{"formula": "LuNbO4", "sg": "I41/amd", "xc": "DFT-PBEsol", "static dielectric constant": 16.2, "measured": "LuNbO4 (C2/c): static permittivity 17.4 (ceramic, microwave frequency (GHz))"}
{"formula": "AlBN₂", "sg": "P3m1", "case": "+2% biaxial strain in the (0001) plane", "xc": "DFT-PBEsol", "static dielectric constant": 11.3}
{"formula": "WZ aluminium arsenide", "xc": "PBE+D3(BJ)", "static dielectric constant": 11.2, "measured": "AlAs (F-43m): static permittivity 10.06 (300 K, derived from the measured refractive index)"}
{"formula": "inverse perovskite barium lithium fluoride", "xc": "DFT-PBEsol", "static dielectric constant": 14.6, "measured": "static permittivity 11.71 (cubic)"}
{"formula": "barium aluminum tantalate", "sg": "P4/mmm", "xc": "DFT (LDA)", "remark": "doubtful", "static dielectric constant": 32.6}
{"formula": "beta-trisilicon tetranitride", "sg": "P6₃/m", "case": "+2% uniaxial strain along [0001], other dimensions held", "xc": "DFT-PBEsol", "static dielectric constant": 8.3, "measured": "unstrained Si3N4 (β, P63/m): static permittivity 7.9 (ceramic, 298 K)"}
{"formula": "A-lanthanum(III) oxide", "case": "+3% biaxial strain in the (0001) plane, other dimensions held", "xc": "revPBE", "static dielectric constant": 71.7, "measured": "unstrained La2O3 (P-3m1): static permittivity 30 (approximate value)"}
{"formula": "caesium magnesium fluoride", "sg": "Pm3̄m", "xc": "DFT (LDA)", "static dielectric constant": 6.7}
{"formula": "AgNaClBr", "sg": "R3m", "case": "+2% biaxial strain in the (0001) plane", "xc": "DFT-PBE", "static dielectric constant": 12.1}
{"formula": "rocksalt lithium chloride", "sg": "Fm3̄m", "xc": "DFT-PBEsol", "static dielectric constant": 11.4, "measured": "static permittivity 12 (NaCl type, infrared reflectivity oscillator fit)"}
{"formula": "caesium hexachloroplatinate", "sg": "Fm3̄m", "case": "+1.5% uniaxial strain along [001]", "xc": "DFT-PBE", "static dielectric constant": 6.2}
{"formula": "HGaO2", "sg": "Pmn21", "case": "on the lattice of HInO2", "xc": "DFT-PBEsol", "static dielectric constant": 19.4}
{"formula": "ordered Sn₀.₂₅Si₀.₇₅C", "sg": "P3m1", "xc": "DFT-PBEsol", "static dielectric constant": 11.4}
{"formula": "zinc(II) sulfide", "sg": "P6₃mc", "case": "on the lattice of ZnSe", "xc": "DFT-PBE", "static dielectric constant": 12.6, "measured": "unstrained ZnS (phase not stated): static permittivity 8.6"}
{"formula": "Ag₃NaI₄", "sg": "P4̄3m", "xc": "DFT-PBE", "static dielectric constant": 6.4}
{"formula": "diamond (carbon)", "case": "-0.5% biaxial strain in the (001) plane", "xc": "PBE+D4", "static dielectric constant": 5.8, "measured": "unstrained C (diamond, Fd-3m): static permittivity 5.68"}
{"formula": "ordered Mg₀.₂₅Zn₀.₇₅O", "sg": "I4̄2m", "case": "+0.75% biaxial strain in the (001) plane", "xc": "DFT-PBE", "remark": "doubtful", "static dielectric constant": 9.0}
{"formula": "GaAlN2", "sg": "P3m1", "case": "+2% uniaxial strain along [0001], other dimensions held", "xc": "DFT-PBEsol", "static dielectric constant": 9.7}
{"formula": "TiSi2C3", "sg": "I-4m2", "xc": "DFT-PBE", "remark": "doubtful", "static dielectric constant": 16.3}
{"formula": "GeSiO4", "sg": "Cmmm", "case": "+1% uniaxial strain along [100]", "xc": "DFT-PBEsol", "static dielectric constant": 12.5}
{"formula": "ordered Cd₀.₅Hg₀.₅Cl₂", "sg": "C2/m", "xc": "PBE+D3(BJ)", "static dielectric constant": 8.3}
{"formula": "ZnPb3O4", "sg": "P4mm", "case": "+0.5% uniaxial strain along [100]", "xc": "PBE+D3(BJ)", "static dielectric constant": 16.0}
{"formula": "KLiSe", "sg": "P4/nmm", "case": "-0.8% uniaxial strain along [100]", "xc": "DFT-PBEsol", "static dielectric constant": 8.3}
{"formula": "GeTiO₄", "sg": "P4̄2₁m", "case": "on the lattice of GeSiO4", "xc": "DFT-PBEsol", "static dielectric constant": 75.9}